formula  symmetry  system  theory  result  expt.
La₃TiSb₅  P6₃/mcm, hexagonal  -2% [112̄0] uniaxial strain  r2SCAN  unit-cell parameter c 6.340 angstrom; theoretical density 7.100 g/cm^3; mean distance to the closest neighbouring atom 3.037 angstrom; shortest bond length from Sb to its first coordination sphere 2.840 angstrom; largest Sb–ligand distance in the first coordination shell 3.577 angstrom  unstrained La3TiSb5 (P63/mcm): c = 6.278 Å (295 K, powder X-ray diffraction)
Sc4AgGa2In  R-3m  -  SOGGA  heat of formation -0.51 eV/atom  -